Computed values

Compound  Symmetry  Case  observed  Theory  Remark  Result
TaNbO2Cl4  C2, no. 5  gap: HSE06, wavelength: 378, thickness: 500  -  r2SCAN+rVV10 with independent particles and HSE06's gap, where absorption reaches 1 per μm  by direct transitions alone, 0.33 eV above the indirect gap  optical absorption edge taken at α = 1 μm⁻¹ 2.06 eV
NaLuTi2O6  R3, no. 146  -  -  hybrid DFT (HSE06)  -  E_form -3.15 eV per atom
KCuAl2SeS3  Ama2, no. 40  -  -  hybrid DFT (HSE06)  -  calculated E_g (direct) 3.00 eV
NaBi(IO3)4  Cc, no. 9  -  -  r2SCAN+rVV10  -  calculated E_gap 3.51 eV
La3Ir4Ge13  Pm-3n, no. 223  -  -  DFT (r2SCAN)  -  ρ_calc 9.20 g/cm³; energy relative to competing phases 105 meV atom⁻¹; cohesive energy 5.05 eV per atom; total density of states (TDOS) at E_F 0.37 per eV per atom
Sr2Pd3Pt  R-3m, no. 166  -  -  DFT (r2SCAN)  -  E_form -0.74 eV per atom
vysotskite (PdS)  P42/m  -  -  Boltzmann equation in r2SCAN  -  avg. lattice thermal conductivity (LTC) at room temperature with the r2SCAN meta-GGA 21.9 W/mK
Li2LaSn  Fm-3m, no. 225  -  -  DFT-PBE  -  atomic volume 21.8 Å³/atom
LiPO3  Ama2, no. 40  -  -  hybrid DFT (HSE06)  -  calculated E_g (direct) 7.67 eV
Tl3PO4  P63, no. 173  -  -  DFT (r2SCAN)  -  pressure derivative of the average refractive index (dn/dP) 101.55 10⁻³ per GPa; max. stress optical coefficient (SOC) 33.63 per TPa; maximum acousto-optic figure of merit M_2 for longitudinal waves 267.89 10⁻¹⁵ s³/kg; maximum Brillouin figure of merit n⁷p²/(ρv) 1609.2 10⁻⁹ m² s/kg
Na2BaSb4O8  P-4, no. 81  -  -  DFT (r2SCAN)  -  atomic volume 23.4 Å³/atom
Cs2Rb2MoO5  C2, no. 5  gap: HSE06  -  the Bethe-Salpeter equation (on r2SCAN's bands, from HSE06's gap)  -  first bright exciton energy (based on the HSE06 gap) 2.43 eV
ordered K0.75Na0.25F  R-3m, no. 166  -  -  DFT (r2SCAN)  without LO-TO splitting  highest phonon wavenumber at q = 0 (without LO–TO splitting) 339 cm-1
NaLi3(BF4)4  P2/m, no. 10  -  -  HSE06, on the structure from r2SCAN, of the electrons alone, at long wavelengths  -  HSE06 refractive index 1.330; HSE06-calculated refractive-index anisotropy Δn 0.002
Ba2Ca7B18S36  P-3  -  -  hybrid DFT (HSE06)  -  calculated E_gap 3.72 eV
delta-BiB3O6  -  -  BiB3O6 (C2): band gap 4.55 eV (single crystal)  hybrid DFT (HSE06)  -  calculated E_g (direct) 5.46 eV; calculated energy gap including spin-orbit interaction 4.29 eV
HfMoRe  Imma, no. 74  -  -  DFT (r2SCAN)  -  ρ_calc 14.56 g/cm³; energy relative to competing phases 6 meV atom⁻¹; cohesive energy 6.82 eV per atom; total density of states (TDOS) at E_F 0.65 per eV per atom
Tl2PbI4  Cmmm  -  -  Pollmann-Büttner model on r2SCAN+rVV10, with the ions' screening  -  binding energy of the direct exciton including lattice screening 0.0614 eV; exciton radius for the direct transition with phonon screening 13.1 Å
K3Cd2ZnSb3  Cmcm, no. 63  -  -  r2SCAN+rVV10  -  net spin moment 0.00 μ_B/atom
Pd2PtTl3  Cmmm, no. 65  -  -  DFT (r2SCAN)  -  electrical resistivity at 300 K 17.5 μΩ cm
CsInBr3  P21/c, no. 14  -  -  r2SCAN+rVV10  -  ρ_calc 4.00 g/cm³; energy relative to competing phases 43 meV atom⁻¹; cohesive energy 2.97 eV per atom
PbGeS3  P21/c, no. 14  -  -  DFT (r2SCAN)  -  E_form -0.48 eV per atom
PdBi  P63/mmc, no. 194  -  density 11.88 g/cm³ (sobolevskite, X-ray density)  r2SCAN+rVV10  -  ρ_calc 11.75 g/cm³; energy relative to competing phases -44 meV atom⁻¹; cohesive energy 3.80 eV per atom; total density of states (TDOS) at E_F 0.42 per eV per atom
Li5BiSe4  Immm, no. 71  -  -  r2SCAN+rVV10  -  E_form -1.13 eV per atom
Na7Sn2I11  C2/m, no. 12  -  -  DFT (r2SCAN)  -  atomic volume 37.6 Å³/atom
K2NaBP2  C2/m, no. 12  -  -  DD-r2SCANH  -  excess of the smallest direct bandgap over the fundamental bandgap at the DD-r2SCANH level 0.17 eV
Li2Ca3Ge2Te6  R-3m  -  -  hybrid DFT (HSE06)  -  calculated E_g (direct) 2.12 eV; calculated energy gap including spin-orbit interaction 1.93 eV
Ti3B4  Immm, no. 71  -  -  r2SCAN with the coupling to phonons  -  electronic heat capacity coefficient γ_el (r2SCAN functional) 5.97 mJ/(mol K²)
fergusonite LuNbO4  C2/c, no. 15  -  -  r2SCAN+rVV10  -  ρ_calc 7.83 g/cm³; energy relative to competing phases -111 meV atom⁻¹; cohesive energy 7.28 eV per atom
MoAs  P-6m2, no. 187  -  -  r2SCAN+rVV10  -  E_form -0.29 eV per atom
FeCuAl3  P3m1  -  -  r2SCAN, from the optical spectrum  -  Drude plasma frequency 4.74 eV
GaF  P4/nmm, no. 129  -  -  r2SCAN+D4  -  E_form -1.63 eV per atom